We ran SCAN on MoWSiGe3 (Amm2) (1 + 1 superlattice) and found that its density of states within about 0.4 eV of the Fermi level is 0.167 states/eV per atom.
We ran SevenNet-0+D3(BJ) (machine-learned potential) on GaAgSeS (#25) (3:3 superlattice) and found that its volume is 22.8 Å³/atom.
When A15 AuTa3 is calculated with DFT (PBEsol), the formation energy is -0.07 eV/atom.
When LaCuAuGaGe (P-4m2) (2 + 2 superlattice) is calculated with DFT (PBEsol), the volume is 19.1 Å³/atom.
When TaNb2Si2 (P4/mbm) is calculated with TM (remark: doubtful: it includes the strain energy of another functional's geometry), the formation energy is -0.79 eV/atom.
We ran r2SCAN meta-GGA on NiCuO2 (#47) (1:1 superlattice) and found that its density is 6.255 g/cm³, its mean distance to the nearest neighbour is 1.877 Å, its lattice constant a is 2.750 Å, its lattice constant b is 2.956 Å, its lattice constant c is 5.037 Å and its mean distance from Cu to its 4 nearest neighbours is 1.954 Å.
When Ni2MnHf2 (#71) is calculated with DFT (PBEsol), the density of states within about 0.4 eV of the Fermi level is 1.060 states/eV per atom, the spin polarisation near the Fermi level is -6.66 % and the largest spin moment on one atom is 2.404 μB.
We ran HSE06 hybrid DFT on Mo2NbZrGe2 (#31) and found that its formation energy is -0.52 eV/atom.
When AlTiW2Ta4 (#123) (1:1 superlattice) is calculated with r2SCAN meta-GGA, the density is 14.25 g/cm³, the mean distance to the nearest neighbour is 2.789 Å, the lattice constant a is 3.288 Å, the lattice constant c is 12.57 Å, the mean distance from Al to its 14 nearest neighbours is 2.969 Å and the mean distance from Ti to its 14 nearest neighbours is 3.045 Å.
We ran r2SCAN meta-GGA on Al6RuFeLa2 (#123) (2:2 superlattice) and found that its formation energy is -0.45 eV/atom.
When Co2Ir4FeMn (#47) (1:1 superlattice) is calculated with HISS, the magnetic moment is 1.30 μB/atom.
When Cd2Zn2S2SeTe (#5) (1:1 superlattice) is calculated with r2SCAN meta-GGA, the onset of strong absorption (10 per μm) is 3.003 eV, the reflectance at 589 nm is 21.51 %, the refractive index at 589 nm is 2.716, the extinction coefficient at 589 nm is 0.182, the refractive index at 193 nm is 2.008 and the extinction coefficient at 193 nm is 1.909.
We ran HISS on Zn2Sn2Ge2P2BiAs (#1) (1:1 superlattice) (remark: doubtful) and found that its calculated band gap is 0.46 eV.
When PdNiB (#127) (1:1 superlattice) is calculated with r²SCAN+rVV10, the volume is 10.1 Å³/atom.
We ran PET-OMat-S (machine-learned potential) on Mn2HfAsP (#123) (1:1 superlattice) and found that its volume is 14.1 Å³/atom.
When RbScSeS (Pc) (2 + 2 superlattice) is calculated with HSE06 hybrid DFT, the formation energy is -1.85 eV/atom.
We ran OFR2 on CuAl2Ru2 (P2/c) (2 + 2 superlattice) and found that its density of states within about 0.4 eV of the Fermi level is 0.651 states/eV per atom.
When YMg5 (#65) is calculated with r²SCAN+rVV10 (remark: doubtful: it includes the strain energy of another functional's geometry), the formation energy is -0.05 eV/atom.
When PtPd2Yb (#123) is calculated with SCAN, the volume is 15.9 Å³/atom.
When AuAgLi4Sb2 (#115) (1:1 superlattice) is calculated with r2SCAN meta-GGA, the formation energy is -0.56 eV/atom.
We ran PET-OMAD-S (machine-learned potential) on WBC (#10) (1:1 superlattice) and found that its bulk modulus is 361 GPa.
When Mg4La6GaSn (Cmmm) (2 + 2 superlattice) is calculated with DFT (PBEsol), the density of states within about 0.4 eV of the Fermi level is 0.886 states/eV per atom.
When NiZrGe (#62) is calculated with HSE06 hybrid DFT, the volume is 15.5 Å³/atom.
We ran DFT (PBEsol) on Ba2La4FeCo (R3m) (1 + 1 superlattice) and found that its density of states within about 0.4 eV of the Fermi level is 1.127 states/eV per atom.
We ran r2SCAN meta-GGA on CoNiAu2Cu2In2 (Pmmm) (2 + 2 superlattice) (remark: not the ground state) and found that its magnetic moment is 0.23 μB/atom.
We ran r2SCAN meta-GGA on TiWTa2 (#123) and found that its formation energy is 0.01 eV/atom.
We ran PET-OMAD-S (machine-learned potential) on InTiCu6 (#25) (1:1 superlattice) and found that its elastic Debye temperature is 303.4 K.
We ran HSE06+D3 on Ga4TeSeS2 (#156) (3:3 superlattice) and found that its volume is 24.9 Å³/atom.
When Ni2Al3 (I4/mmm) is calculated with HSE06 hybrid DFT, the volume is 12.5 Å³/atom.
When MgHfZr (P21/m) (2 + 2 superlattice) is calculated with PET-MAD-S 1.6 (machine-learned potential), the shear modulus (Hill average) is 30.04 GPa, the Young's modulus (Hill average) is 78.00 GPa, the Poisson's ratio (Hill average) is 0.298, the longitudinal speed of sound in a polycrystal is 3.847 km/s, the transverse speed of sound in a polycrystal is 2.063 km/s and the elastic Debye temperature is 241.0 K.
We ran DFT (PBEsol) on cubic calcium metagermanate perovskite and found that its formation energy is -2.29 eV/atom. In the lab, CaGeO3 (P-1) shows a formation enthalpy of -1280 kJ/mol (298 K, thermochemical tables).
We ran vdW-DF-cx on Sn2Zr2S5Se2Te (#156) (2:2 superlattice) and found that its density of states within about 0.4 eV of the Fermi level is 0.182 states/eV per atom.